{"formula": "GaAl₂N₃", "sg": "No. 8", "measured": "GaAl2N3 (alloy, P63mc): refractive index = 2.174 (film, in the basal plane, prism coupling at 632.8 nm)", "xc": "HSE06, on the structure from r²SCAN, of the electrons alone, at long wavelengths", "birefringence in HSE06": 0.038, "refractive index in HSE06": 2.109}
{"formula": "In2S5", "sg": "C2/m", "xc": "HSE06, on the structure from r²SCAN+rVV10, of the electrons alone, at long wavelengths", "birefringence in HSE06": 1.112, "refractive index in HSE06": 2.777}
{"formula": "SiP₄O₁₂", "sg": "No. 60", "xc": "HSE06, on the structure from r²SCAN, of the electrons alone, at long wavelengths", "birefringence in HSE06": 0.018, "refractive index in HSE06": 1.524}
{"formula": "Ca₄TiN₄", "sg": "No. 2", "xc": "HSE06, on the structure from r²SCAN+rVV10, of the electrons alone, at long wavelengths", "birefringence in HSE06": 0.069, "refractive index in HSE06": 2.296}